DFT results

With r2SCAN, we obtain for TaNbB2 (#31) a cell volume per atom of 11.3 Å³/atom.
Calculations on LiFe2Ir4Ga(101) surface (#141) with r2SCAN yield a vacuum work function of 4.61 eV.
Calculations on K3VS4 (Pnma) with the study of doping limits (r2SCAN+rVV10, against HSE06's band edges) yield a p-type dopability limit above the valence band edge of -0.23 eV and an n-type dopability limit below the conduction-band minimum (CBM) of -0.58 eV.
Calculations on BiSbO4(OH)2 (#1) with r2SCAN+D4 yield a shear modulus of elasticity of 24 GPa and a Young's modulus of 62 GPa.
With r2SCAN, we obtain for Ba5Sn3O(112) surface (#140) (remark: on (112), with the saddle 0.14 eV below the gas) an energy barrier for dissociating gaseous NH3 on the surface (r²SCAN) of 0.00 eV.
Calculations on the (110) surface of TlHfO(AsO4) (P41) with r2SCAN yield a VBM depth below vacuum of 6.35 eV.
With r2SCAN, we obtain for Ta8N13 (Amm2) a magnetic moment per atom of 0.00 μB per atom.
When ZrO2 (P42/nmc) is measured, the band gap is 5.8 eV (tetragonal). With DD-r2SCANH with spin-orbit coupling, we obtain for ZrO2 (#137) a theoretical energy band gap of 6.39 eV.
With r2SCAN+rVV10, we obtain for Ag2CuAsO4 (#1) a volumetric mass density of 6.59 g/cm³, an energy above the lowest-energy combination of other phases of 74 meV atom⁻¹ and a cohesive energy (E_coh) of 3.91 eV per atom.
In the lab, Si3N4 (P31c) shows a formation enthalpy of -828.7 kJ/mol (powder, 298.15 K, fluorine combustion calorimetry). With r2SCAN, we obtain for α-Si3N4 (P31c) a formation enthalpy of -1.28 eV per atom.
With r2SCAN, we obtain for LaGdSiO5 (#14) a shear modulus of elasticity of 58 GPa and a Young's modulus of 153 GPa.
Calculations on CuInGaO4 (P21/m) with r2SCAN yield a maximum local magnetic moment of 0.67 μ_B, a saturation magnetic polarisation Js of 0.00 T and a magnetic energy difference ΔE = E_other − EFM (lowest-energy other order) of -3 meV per magnetic atom.